DFT-PBEsol gives β-Ga2O3 (C2/m) a static dielectric constant of 11.9. Experiment gives Ga2O3 (C2/m) a static permittivity of 10 (β, monoclinic).

RPBE gives altaite (lead telluride) an elastic constant C33 of 90.1 GPa, an elastic constant C44 of 13.7 GPa and an elastic constant C66 of 13.7 GPa. In the lab, it shows a C44 of 13 GPa (rock salt, 300 K).

PBE+D3 predicts that perovskite KMgF3 (Pm-3m) (remark: without LO-TO splitting) has a highest zone-center phonon of 451 cm-1. In experiments on KMgF3 (Pm-3m), the highest zone-centre phonon is 498 cm⁻¹ (cubic perovskite, highest of three infrared-active f1u modes, infrared absorption).

r2SCAN+D3 gives AsSeI (P21/c) a theoretical band gap of 1.63 eV.

BLYP predicts that marcasite-type RuAs2 (Pnnm) has a theoretical least direct gap of 0.70 eV.

BEEF-vdW gives rock-salt TiC (Fm-3m) a lattice constant a of 4.333 Å. In experiments on it, a = 4.31 Å (fcc, 298 K).

MS2 gives zircon-type lutetium orthovanadate (I41/amd) a theoretical band gap of 3.24 eV. In experiments on it, the optical gap is 3.76 eV (at an unstated temperature, by optical absorption, on a single crystal).

HSE06 with spin-orbit coupling gives strontium hexaboride (SrB6) (Pm-3m) (geometry: r2SCAN) a theoretical band gap of 0.41 eV. When it is measured, the band gap is 1.15 eV (cubic hexaboride, single crystal, ARPES).

PBE0 gives full-Heusler TiRu2Ge a formation energy of -1.03 eV/atom.

DFT (LDA) gives SnZrS3 (Pnma) a highest phonon at Γ with LO-TO splitting of 338 cm⁻¹.

DFT-HSE06 predicts that mercury chromium sulfide (HgCr2S4) (Fd-3m) has a magnetic moment of 0.86 μB/atom. In experiments on it, the saturation moment per atom is 0.78 μB (spinel, in a saturating field, metamagnetic, spiral order in zero field).

vdW-DF2 gives AlNiY (P-62m) a volume of 19.2 Å³/atom.

PBE+D3 predicts that Mg2Cu (Fddd) has a formation energy of -0.10 eV/atom. As measured, it has a formation enthalpy of -6.95 kcal/mol (298 K).

vdW-DF2 gives V (Im-3m) a spin moment of V of 0.00 μB.

DFT-PBEsol predicts that perovskite gadolinium scandate has a formation energy of -3.60 eV/atom.

DFT-PBEsol gives cadmium tetraphosphide (CdP4) (P21/c) a lattice constant a of 5.224 Å, a lattice constant b of 5.119 Å and a lattice constant c of 7.601 Å. In experiments on CdP4 (P21/c), a = 5.27, b = 5.19, c = 7.66 Å (X-ray diffraction, on the paper's own axes).

revTPSS gives C15 Pt2Er a volume of 18.0 Å³/atom. In experiments on it, the volume is 18.11 Å³/atom (diffraction).

LAK gives spinel trinickel tetrasulfide a volume of 16.4 Å³/atom. Experimentally, Ni3S4 (Fd-3m) has a volume of 16.05 Å³/atom (diffraction).

MACE-MPA-0 (a learned potential that was trained on PBE), at its own relaxed structure and not DFT's gives penroseite (nickel diselenide) a volume of 17.3 Å³/atom. When it is measured, the volume is 17.65 Å³/atom (diffraction).

PBE+D3 gives spinel sodium molybdate (remark: of the electrons alone, at long wavelengths) a refractive index of 1.71 and a birefringence of 0.000. Experiment gives it a refractive index of 1.714 (powder, at 589 nm, grain immersion).

DFT (LDA) predicts that sodium magnesium fluoride (NaMgF3) (Pnma) has a theoretical least direct gap of 7.16 eV.

DFT-r2SCAN gives calcium fluoride (CaF2) (Fm-3m) a volume of 13.4 Å³/atom. In the lab, it shows a volume of 13.59 Å³/atom (diffraction).

MS2 predicts that PbCuAsS3 (Pmn21) has a theoretical band gap of 0.94 eV. Measurements on it find a band gap of 1.33 eV (295 K).

r2SCAN0 predicts that Heusler SnVNi2 (remark: in its own antiferromagnetic order) has a magnetic moment of 0.00 μB/atom.

revPBE+D3 predicts that forsterite (magnesium orthosilicate) (Pnma) has a lattice constant a of 10.173 Å, a lattice constant b of 5.983 Å and a lattice constant c of 4.769 Å. As measured, Mg2SiO4 (Pnma) has a = 10.198, b = 5.979, c = 4.749 Å (diffraction, on the paper's own axes).

vdW-DF3-opt2 predicts that gallium nitride (GaN) has a bulk modulus of 179 GPa. In the lab, it shows a bulk modulus of 204 GPa (wurtzite).

revPBE+D3 predicts that V2NaO4 (C2/c) (remark: in its own antiferromagnetic order) has a magnetic moment of 0.00 μB/atom.

DFT (LDA) predicts that hcp Co (P63/mmc) has a bulk modulus of 275 GPa. Experiment gives it a bulk modulus of 183 GPa (ε, 298 K).

LAK predicts that cubic Laves phase Pt2Gd has a volume of 19.6 Å³/atom. In experiments on it, the volume is 18.54 Å³/atom (diffraction).

r2SCANh predicts that ZnAl2O4 spinel (Fd-3m) has an elastic constant C33 of 313 GPa, an elastic constant C44 of 153 GPa and an elastic constant C66 of 153 GPa. In experiments on it, the C44 is 139 GPa (spinel, single crystal, 298 K, Brillouin scattering).

evGW0 gives AgTe (Pnma) (on the r2SCAN+rVV10 structure) a theoretical band gap of 0.82 eV. When it is measured, the band gap is 0.73 eV (orthorhombic).

DFT (LDA) predicts that AlPd2 (Pnma) has a formation energy of -0.87 eV/atom.